DFT results

Within BKS (force field), a (100)-oriented surface of stishovite (silica) in P42/mnm (10.5 Å film) is found to have a surface energy of 3.04 J/m2. Experiment gives SiO2 (phase not stated) a mean surface energy of 0.3 J/m². A slab cut parallel to the (001) plane of Fe2Co (about 12 Å thick ({110} on the underlying cubic axes)) was studied in PW91, where its magnetic moment equals 2.33 μB/atom. monoclinic ordered GeSe0.5S1.5 in C2 was studied in r2SCAN+D3(BJ), where its electron effective mass equals 0.69 m_e. Within MACE-MPA-0 (machine-learned potential), a (100)-oriented orthorhombic ordered GaP0.8Sb0.2 surface in Imm2 (6.0 Å film) is found to have a surface energy of 0.63 J/m2. Within PBE, a (101)-oriented CuAl2-type Ta2Ni surface (3.8 Å film) is found to have a density of states within about 0.2 eV of the Fermi level of 1.264 states/eV per atom. Within PBE+D3(BJ), NbWSe2S2 in Pm is found to have a lattice constant a of 5.704 Å, a lattice constant b of 3.294 Å, a lattice constant c of 6.374 Å, a density of 7.207 g/cm³, a mean distance to the nearest neighbour of 2.460 Å and a mean distance from S to its 3 nearest neighbours of 2.433 Å. Within PET-OMat-S (machine-learned potential), a (11-20)-oriented WC-type niobium nitride surface (4.4 Å film) is found to have a surface energy of 2.65 J/m2. Within PBEsol, a (110)-oriented orthorhombic FeCo3 surface in Pmmm (4.0 Å film) is found to have a work function of 5.03 eV. Within PBEsol+D3(BJ), a (001)-oriented orthorhombic antimony(III) oxide surface in Pccn (8.1 Å film) is found to have an ionization potential of 5.60 eV. Within PBEsol, trigonal InGaAlAs3 in P3m1 is found to have a lattice constant a of 4.101 Å and a lattice constant c of 20.30 Å. The (100) surface of Sc2InAl2N5 in C2/m (4.4 Å film) was studied in SevenNet-l3i5 (machine-learned potential), where its surface energy equals 2.33 J/m2. Within WC, L10 NiFe is found to have a magnetic moment of 1.56 μB/atom. When Fe0.5Ni0.5 (alloy, Fm-3m) is measured, the saturation moment per atom is 1.69 μB (experimental value quoted from Swartzendruber et al.). Within PBEsol, the (10-10) surface of wurtzite CdTe in P63mc (4.0 Å film) is found to have an ionization potential of 5.33 eV. Experiment gives CdTe (F-43m) an ionisation energy of 5.8 eV. Within GFN1-xTB (tight binding), monoclinic ordered In0.6Al0.2Ga0.2N in Cm is found to have a volume of 15.2 Å³/atom. Within PBEsol, a (001)-oriented monoclinic MgHfTiO5 surface in C2/m (10.1 Å film) is found to have a surface energy of 1.83 J/m2. A nanosheet of rhombohedral MnGeCl6 in R3 (2 layers) was studied in LDA, where its electron affinity equals 5.59 eV. tetragonal VCo3N in P4/mmm was studied in PBEsol (remark: doubtful), where its magnetic moment equals 0.57 μB/atom. SnPbGe2Se4 in P4/mmm was studied in r2SCAN, where its shear modulus (Hill average) equals 36.53 GPa, its Young's modulus (Hill average) equals 89.85 GPa, its highest zone-centre vibration of the computed cell equals 135.5 cm⁻¹, its Poisson's ratio (Hill average) equals 0.230, its longitudinal speed of sound in a polycrystal equals 4.040 km/s and its transverse speed of sound in a polycrystal equals 2.393 km/s. A neutral missing O atom (next to 1 Au and 3 Sc) in trigonal ScAu2InO4 in P-3m1 (32-atom cell) was studied in PBE, where its mean outward shift of the defect site's first shell of neighbours equals -0.196 Å and its largest shift of a host atom equals 0.919 Å. a (110)-oriented cubic aluminum nitride surface in F-43m (9.3 Å film) was studied in HSE06@PBE, where its ionization potential equals 6.58 eV. In experiments on AlN (P63mc), the ionisation energy is 9.5 eV (air-exposed epitaxial film, unchanged after sputter and anneal, synchrotron ARUPS). Within PBE0@PBE, the (100) surface of InAl2P2As in Imm2 (8.0 Å film) is found to have a theoretical smallest direct gap of 2.971 eV. C replacing N in trigonal Hf2N2S in P-3m1 (25% C) was studied in PBE, where its lattice constant a equals 3.616 Å, its lattice constant c equals 6.432 Å, its mean distance from the doped site to its 4 nearest neighbours equals 2.149 Å and its change in volume per atom equals 1.701 %. orthorhombic ordered TiTa0.5Nb0.5O4 in Immm was studied in MACE-MPA-0 (machine-learned potential), where its volume equals 11.5 Å³/atom. Within r2SCAN, the neutral H interstitial in corundum-type indium(III) oxide in R-3c (40-atom cell) is found to have a largest shift of a host atom of 0.289 Å.